Simulation summary

crystal	symmetry	system	functional	remark	result	expt.
Pd-Au compound Pd4Au	No. 71	-	HSE06	-	calculated Eg 0.00 eV	-
VWGeSi3(110) slab	No. 99	11.3 Å thick layer	LDA	-	calculated Eg 0.00 eV	-
zinc molybdenum oxide Zn3Mo2O9	No. 11	point defect Cd(Mo) (site 2 of 2), 1 out of 4	PBE0-1/3	-	calculated electronic gap between occupied and empty levels 3.155 eV; net spin magnetisation per cell 4 μ_B; maximum atom-resolved spin moment 0.867 μ_B	-
Mn2B	I4/mcm	O substituting for B, 12.5% O	PBEsol+U	-	average DOS within approximately ±0.4 eV of the Fermi level 0.981 states/eV per atom	-
Au3CuIn	Pmmn	(001) surface, 15.6 Å film	r²SCAN	-	surface energy per unit area 0.82 J m-2	-
zinc telluride	No. 166	-	HSE06+D3	doubtful	electron effective mass 0.18 m₀	ZnTe (F-43m): electron mass 0.13 m_e
Zr3Ti3SiAs2	P-62m	(10-10) surface, 12.0 Å film	LDA	doubtful: it includes the strain energy of another functional's geometry	surface energy per unit area 2.18 J m-2	-
magnesium cadmium zinc sulfide MgCd2Zn3S6	No. 156	-	HSE06	-	calculated maximum bandgap in the neighbourhood of the Fermi energy 2.580 eV; calculated electronic gap between occupied and empty levels 2.580 eV	-
stannite-type copper zinc germanium sulfide	-	vanadium dopant on a copper site, 1 out of 10	r²SCAN	doubtful: the moment doesn't fit the electron count, so bands are partly filled on this k-mesh	net spin magnetisation per cell 3.629 μ_B; maximum atom-resolved spin moment 2.143 μ_B	-
cesium copper fluoride CsCuF3	No. 127	(100) face, 9.7 Å thick layer	HSE06	-	maximum atom-resolved spin moment 0.829 μ_B	-
NbRhAl2	P4/mmm	(110) surface, 8.3 Å film	LDA	doubtful: it includes the strain energy of another functional's geometry	surface energy per unit area 2.18 J m-2	-
tantalum niobium silicide TaNbSi	No. 69	(110) face, 8.8 Å thick layer	r²SCAN	-	average nearest-neighbour interatomic distance 2.597 Å; slab thickness between the outermost nuclei 7.094 Å; shortest interatomic distance 2.537 Å	-
cesium tin antimonide CsSnSb	No. 12	neutral point defect V(Cs), pure-element reservoirs, 36-atom supercell	BEEF-vdW	doubtful: it includes the strain energy of another functional's geometry	formation enthalpy 1.33 eV	-
ScZr3Zn8	P3m1	Hf substituting for Zr (next to 12 Zn and 4 Zr), 1 in 9	PBEsol	-	substitution energy 0.23 eV	-
Ag-In-Sn compound Ag12InSn3	No. 123	-	MS-PBEl	-	average DOS within approximately ±0.4 eV of the Fermi level 0.318 states/eV per atom	-
ordered CrTeBr0.5I0.5	No. 25	2D form, number of layers: 1	HSE06+D3(BJ)	-	average DOS within approximately ±0.2 eV of the Fermi level 0.115 states/eV per atom; DOS spin polarization near EF 75.14 %; maximum atom-resolved spin moment 3.334 μ_B	-
Zr4Ta4Rh	I4/mmm	-	r²SCAN	-	crystal density 11.43 g cm⁻³; average nearest-neighbour interatomic distance 2.855 Å; average bond length from Zr to its 14 closest atoms 3.155 Å; average bond length from Ta to its 14 closest atoms 3.099 Å	-
V-W-Mo compound V7W2Mo2	No. 12	(100) face, 10.8 Å thick layer	r²SCAN	-	average nearest-neighbour interatomic distance 2.509 Å; slab thickness between the outermost nuclei 10.16 Å; shortest interatomic distance 2.321 Å	-
Ta-Ni-Al compound TaNi3Al2	No. 123	-	r²SCAN	doubtful: the average over energy may be far from the value at the Fermi level itself, and can even change the other way	average DOS within approximately ±0.4 eV of the Fermi level 0.635 states/eV per atom	-
Mg-Zn-In compound Mg5Zn2In	No. 69	neutral point defect O(i), pure-element reservoirs, 32-atom supercell	MS1	doubtful: it includes the strain energy of another functional's geometry	formation enthalpy -4.16 eV	-
yttrium rhodium silicide Y3RhSi3	No. 2	point defect Ag(Rh), 1 out of 4	HSE06	-	average DOS within approximately ±0.4 eV of the Fermi level 0.425 states/eV per atom	-
half-Heusler HfPtPb(110) slab	-	4.5 Å thick layer	r²SCAN+SOC	doubtful: it includes the strain energy of another functional's geometry	surface energy per unit area 1.43 J m-2	-
thallium fluoride(010) slab	No. 59	17.8 Å thick layer	HSE06	-	surface energy per unit area 0.12 J m-2	-
vanadium gold copper carbide V4AuCuC2	No. 187	neutral point defect Vac(V) (site 2 of 2), pure-element reservoirs, 32-atom supercell	vdW-DF3-opt1	doubtful: it includes the strain energy of another functional's geometry	formation enthalpy 3.87 eV	-